Calculations on orthorhombic GePt with vdW-DF2 yield a heat of formation of -0.3 eV per atom. Experiment gives it a formation enthalpy of -90.79 kJ/mol (direct synthesis calorimetry). Calculations on Au2K2S4Sn (P-1) with r2SCAN meta-GGA yield a heat of formation of -0.8 eV per atom. With optB86b-vdW, we obtain for omega-B2W a heat of formation of -0.3 eV per atom. With r2SCAN, corrected for spin-orbit coupling, we obtain for Ba3ZnSb2O9 (P63/mmc) a heat of formation of -2.3 eV per atom. Calculations on Cl5Ta (C2/m) with r2SCANh yield a heat of formation of -1.6 eV per atom. In the lab, Cl5Ta (C2/m) shows a formation enthalpy of -859 kJ/mol, or -1.484 eV/atom (monoclinic, 298 K). Calculations on rock-salt CTi with HSE06+D3 yield a heat of formation of -1.1 eV per atom. When it is measured, the formation enthalpy is -43.9 kcal/mol, or -0.952 eV/atom (cubic face-centered). Calculations on B1 CeN with RPBE yield a heat of formation of -1.3 eV per atom. In experiments on it, the formation enthalpy is -326 kJ/mol (rock salt). With r2SCAN+rVV10, we obtain for RbCu2VS4 (Ama2) a heat of formation of -1.0 eV per atom.